Computed values

When BaSrTa2O6 [Fm-3m] is calculated with SevenNet-0 (machine-learned potential), the volume is 13.8 A^3/atom.

When SnZnSe2 [I4/mcm] is calculated with DFT (LDA), the crystallographic density D$_x$ is 6.902 g/cm3, the mean distance to the closest neighbouring atom is 2.866 Å, the lattice parameter a is 6.920 Å, the unit-cell parameter c is 6.873 Å and the Se-site bond length averaged over the 14 nearest neighbours is 3.198 Å.

When TaSbO$_5$ [I4mm] (at 1.5 GPa) is calculated with DFT-PBE, the volume is 18.6 A^3/atom.

When PdNi$_3$ [P4/mmm] is calculated with SCAN, the total magnetic moment per atom is 0.62 Bohr magnetons per atom. Measurements on Ni0.75Pd0.25 (alloy, Fm-3m) find a saturation moment per atom of 0.59 μB.

When ScInSiGeO$_7$ [P1] (-1.2% biaxial strain in the (001) plane) is calculated with SevenNet-0 (machine-learned potential), the volume is 12.5 A^3/atom.

When CdZn$_2$SeTe$_2$ [P3m1] is calculated with DFT-PBEsol, the volume is 28.0 A^3/atom.

We ran MACE-MPA-0 (machine-learned potential) on FePtNi$_2$ [P3m1] and found that its formation energy per atom is 0.00 eV per atom.

When diamond (C) is calculated with DFT-PBE, the Debye temperature Θ$_D$ from the average sound velocity is 2193 K. In the lab, it shows a Debye temperature of 1860 K (diamond, 3-layer polytype, calorimetric, fitted where Cm = half of 3R).

When HfNb5N6 [C2/m] is calculated with SevenNet-0 (machine-learned potential) (remark: without LO-TO splitting), the top zone-centre optical mode is 605 cm-1.

When ordered AlSb$_{0.25}$As$_{0.75}$ [P$\bar{4}$3m] is calculated with DFT-r2SCAN (remark: doubtful), the average high-frequency dielectric constant is 8.856.

When TiMoS$_4$ [P$\bar{6}$m2] is calculated with GFN1-xTB (tight binding) (remark: doubtful: it relaxed to a cell whose proportions differ from the given one's by over 8%), the K$_0$ is 55 GPa.

We ran rSCAN on Ba$_3$HfTi$_2$O$_9$ [Amm2] (+2% uniaxial strain along [001]) and found that its calculated bandgap is 2.76 eV.

When AgCuAl3 [P2/m] (+1% uniaxial strain along [100]) is calculated with DFT-PBEsol, the lattice parameter a is 5.335 Å, the b-axis length is 4.095 Å, the unit-cell parameter c is 7.493 Å, the crystallographic density D$_x$ is 5.166 g/cm3, the mean distance to the closest neighbouring atom is 2.538 Å and the min. Al–1NN distance is 2.503 Å.

We ran DFT-r2SCAN on YSc$_2$N$_3$ [I4/mmm] (+1.6% biaxial strain in the (001) plane) and found that its energy relative to the unstrained structure is 7.396 meV/atom and its half-trace of the in-plane stress tensor (compression negative) is 5.997 GPa.

When Al$_3$BSb$_4$ [R3m] is calculated with DFT-PBEsol, the mean density of states in a window of roughly ±0.2 eV centred on E$_F$ is 0.025 states/eV per atom.

We ran PET-OMat-S (machine-learned potential) on TiWRu$_3$Ni$_3$ [Pmm2] (+1.5% biaxial strain in the (100) plane) and found that its energy relative to the unstrained structure is 4.762 meV/atom and its half-trace of the in-plane stress tensor (compression negative) is 3.689 GPa.

We ran DFT-PBE on In$_3$P$_2$Sb [P3m1] and found that its crystallographic density D$_x$ is 4.936 g/cm3, its mean distance to the closest neighbouring atom is 2.624 Å, its lattice parameter a is 4.368 Å, its unit-cell parameter c is 10.75 Å and its In-site bond length averaged over the 4 nearest neighbours is 2.683 Å.

We ran DFT (LDA) on ScIn3O6 [R3] (remark: doubtful) and found that its harmonic average of the effective mass of holes over crystal directions is 1.911 m0.

When ordered Sn$_{0.5}$Si$_{0.5}$O$_2$ [F$\bar{4}$3m] is calculated with PBE+U, the K$_0$ is 105 GPa.

We ran PET-MAD-S 1.6 (machine-learned potential) on BeZnSe$_2$ [P3m1] and found that its formation energy per atom is -0.86 eV per atom.

We ran DFT (LDA) on fluorite-type PtGa$_2$ [Fm$\bar{3}$m] and found that its mean density of states in a window of roughly ±0.2 eV centred on E$_F$ is 0.446 states/eV per atom and its mean Fermi speed is 9.342 10⁵ m/s.

When a nanosheet of NbWS$_4$ is calculated with DFT-PBE, the mean density of states in a window of roughly ±0.2 eV centred on E$_F$ is 0.422 states/eV per atom.

When ordered Ge$_{1.5}$Si$_{1.5}$N$_4$ [R3] (+0.8% biaxial strain in the (0001) plane) is calculated with PET-MAD-S 1.6 (machine-learned potential), the volume is 10.5 A^3/atom.

We ran DFT-PBEsol on Al$_3$PAs$_2$ [I$\bar{4}$m2] and found that its calculated minimum vertical band gap is 1.710 eV.

When Ni$_3$SO$_6$ [R3] (spins ferromagnetic) is calculated with DFT-HSE06, the total magnetic moment per atom is 0.60 Bohr magnetons per atom.

When a nanosheet of PbMnCl$_2$I$_2$ (+2.4% biaxial strain in its plane) is calculated with revPBE (remark: doubtful), the electron effective mass m* is 2.66 m0.

We ran HSE06@PBE on a nanosheet of WSeTe (-0.5% uniaxial strain along a shortest lattice vector) and found that its CBM depth below vacuum is 3.09 eV.

When Ruddlesden-Popper Sr$_2$SnO$_4$ [I4/mmm] (-1.2% biaxial strain in the (100) plane) is calculated with SevenNet-0 (machine-learned potential), the volume is 15.1 A^3/atom.

We ran SevenNet-0 (machine-learned potential) on L10 FeNi [P4/mmm] and found that its volume is 11.3 A^3/atom. When FeNi (P4/mmm) is measured, the volume is 11.49 Å³/atom (diffraction).

When VMn2Si [Fm-3m] is calculated with DFT-PBEsol, the total magnetic moment per atom is 0.18 Bohr magnetons per atom.

We ran DFT (LDA) on a nanosheet of ZnGeBr$_6$ (on the lattice of CdGeBr6) and found that its valence band maximum below the vacuum level is 7.14 eV.

We ran RPBE on RbAgS [P4/nmm] (remark: doubtful) and found that its harmonic average of the effective mass of holes over crystal directions is 1.077 m0.